Calculated properties

NbIrCu4 in F-43m by PBEsol (remark: doubtful: two programs disagree under PBEsol) => ħω_p (directional average) 2.166 eV
ordered GaAs0.5Sb0.5 in Pmm2 by PBEsol => E_f -0.19 eV atom⁻¹
HfAg5 in P4/mmm by mBEEF => average volume per atom 17.9 Å^3/atom
Cu2GeS2Te in Imm2, [010] axis strained uniaxially by +2% by r2SCAN-L => strain energy per atom 0.915 meV atom⁻¹, uniaxial stress (+ tensile, − compressive) 1.714 GPa
GaAl3B2Sb6 in P3m1 by PBEsol => compression modulus 62 GPa
K2MgTiTe4 in I-42m by PBEsol => average volume per atom 32.3 Å^3/atom
H6O2ICl in R3m by SevenNet-l3i5+D3(BJ) (machine-learned potential) => average volume per atom 14.1 Å^3/atom
ordered Ge0.5Si0.5C in P-4m2, +3% (001) biaxial strain, out-of-plane dimension fixed by GFN1-xTB (tight binding) => calculated smallest direct gap 2.985 eV
TaMoSe2Te2 in P3m1, +1.6% biaxial strain in the (0001) plane, other dimensions held by r²SCAN => near-Fermi-level density of states (DOS, window half-width ≈ 0.2 eV) 0.481 states/eV per atom
Ta4ZrRh in P4/mmm by AM05 (remark: doubtful: it includes the strain energy of another functional's geometry) => E_f -0.09 eV atom⁻¹
FrLaS2 in P63/mmc, keeping the FrLuS2 lattice by PBEsol => ε(0) 12.3
r-BN, [11-20] axis strained uniaxially by -1% by rev-vdW-DF2 (remark: without LO-TO splitting) => highest Γ-point phonon frequency 1376 1/cm; vs observed: unstrained BN (rhombohedral, ABC stacking, R3m): highest zone-centre phonon 1366 cm⁻¹ (powder, Raman spectroscopy)
CaPdF6 in Fm-3m, ε_biax = +1% in the (111) plane by PBEsol (remark: without LO-TO splitting) => highest Γ-point phonon frequency 620 1/cm
MoNi2Ru in P4/mmm by BLYP => E_f 0.09 eV atom⁻¹
Ga2AlN3 in P3m1 by PBEsol => calculated smallest direct gap 2.303 eV; vs observed: Ga2AlN3 (alloy, P63mc): band gap 4.09 eV (film, photoluminescence peak)
Cd2CoSn in P63/mmc by PBEsol => E_f 0.04 eV atom⁻¹